Computed values

compound, symmetry, case, functional, remark, result, measured
Si3Ge7C2, Cm, -, DFT (r2SCAN), -, crystal density 4.721 g/cm3; mean nearest-neighbour distance 2.191 Å; a-axis length 13.63 Å; length of lattice vector b 3.678 Å; c 9.002 Å; conventional unit cell angle β 106.0 degrees, -
ordered PbS₀.₂Se₀.₄Te₀.₄, R3m, "under biaxial strain of +2.4% in the (0001) plane, other dimensions fixed", optB88-vdW, -, mh* (harmonic average over directions) 0.163 m0; strain energy 11.89 meV atom⁻¹; ⟨σ∥⟩ (tension positive) 2.366 GPa, -
RuMoN₂, P3̄m1, -, PBE+SOC, -, density of states N(E) averaged over approximately EF ± 0.2 eV 0.850 states/eV per atom, -
Co₃PdNi₃, R3, -, EAM (force field), -, elastic modulus C44 52.09 GPa, -
FeSe, Cmme, "+2.4% biaxial strain in the (001) plane, other dimensions held", LAK, -, net spin moment 0.00 μB per atom, -
BiCl₃, -, two-dimensional crystal, PBEsol+D3(BJ), -, IP 7.61 eV, -
Pb₂HfNbO₆, P4/mmm, -, SevenNet-0 (machine-learned potential), without LO-TO splitting, maximum zone-center phonon frequency (no LO-TO splitting) 606 cm-1, -
L12-ordered Fe₃Pt, -, [001] axis strained uniaxially by +1%, TPSS, -, density of states N(E) averaged over approximately EF ± 0.2 eV 1.053 states/eV per atom; degree of spin polarisation around EF -51.99 %; maximum local spin moment 2.647 Bohr magnetons, unstrained Fe3Pt (Pm-3m): ordered moment 2.7 μB (for Fe)
SnZrS2Te2, -, "sheet, +0.75% biaxial strain in its plane", DFT (r2SCAN), doubtful, vacuum work function 5.25 eV, -
AlB₃N₄, P4̄3m, [111] axis strained uniaxially by +4.5%, GFN1-xTB (tight binding), -, strain energy 21.35 meV atom⁻¹; uniaxial stress σ (positive in tension) 20.19 GPa, -
LaMnAl₂, P4/mmm, -, MACE-MPA-0 (machine-learned potential), -, elastic modulus C44 59.51 GPa; Poisson's ratio (Voigt–Reuss–Hill average) 0.313, -
Cu3Zn2, R-3m, -, DFT (PBEsol), -, density of states N(E) averaged over approximately EF ± 0.2 eV 0.267 states/eV per atom, -
NiFe₇, Cmmm, lattice fixed to that of NiCu₇, WC, -, density of states N(E) averaged over approximately EF ± 0.2 eV 1.296 states/eV per atom; degree of spin polarisation around EF -40.85 %; maximum local spin moment 2.530 Bohr magnetons, -
TiReS₃Se, P3m1, -, PBE+D3(BJ), -, density of states N(E) averaged over approximately EF ± 0.2 eV 0.655 states/eV per atom; degree of spin polarisation around EF 46.41 %; maximum local spin moment 0.343 Bohr magnetons, -
BaSrRuTiO₆, P4/nmm, -, MACE-MPA-0 (machine-learned potential), -, formation energy per atom -2.57 eV per atom, -
Zn₂SnO₄, Pbam, (001) plane strained biaxially by +1%, DFT (r2SCAN), -, longest O–neighbour distance in the first coordination sphere 2.134 Å; perpendicular strain ε⊥ along the (001) normal -0.816 %, -
Cd₂ZnCl₆, C2/m, (010) plane strained biaxially by -0.8%, PET-MAD-S 1.6+D3(BJ) (machine-learned potential), -, cell volume per atom 23.2 Å³ per atom, -
Au2In, P63/mmc, -, DFT (PBE), -, density of states N(E) averaged over approximately EF ± 0.2 eV 0.247 states/eV per atom, -
Si₄CSn₃, Pm, [010] axis strained uniaxially by +3%, DFT (PBEsol), -, density of states N(E) averaged over approximately EF ± 0.2 eV 0.239 states/eV per atom; strain energy 3.019 meV atom⁻¹; uniaxial stress σ (positive in tension) 0.772 GPa, -
CoNiSi₄, R3̄m, (0001) plane strained biaxially by -1%, GFN1-xTB (tight binding), -, strain energy 1.576 meV atom⁻¹; ⟨σ∥⟩ (tension positive) -1.931 GPa, -
VNiP₂S₆, C2, -, rVV10, -, formation energy per atom -0.48 eV per atom, -
TiMoN₂, P3̄m1, under an applied pressure of 7.5 GPa, DFT (PBEsol), -, theoretical VBM–CBM gap 0.00 eV, -
orthorhombic NaOH, -, -, DFT (r2SCAN), -, a-axis length 3.371 Å; length of lattice vector b 10.86 Å; c 3.365 Å; crystal density 2.157 g/cm3; mean nearest-neighbour distance 1.402 Å; longest Na–neighbour distance in the first coordination sphere 2.762 Å, "a = 3.404 Å (alpha, orthorhombic, 300 K, Cmcm setting, synchrotron powder X-ray diffraction, on the paper's own axes), density 2.03 g/cm³"
tetragonal LiH₂N, -, -, PBE+D3(BJ), -, mh* (harmonic average over directions) 4.180 m0, -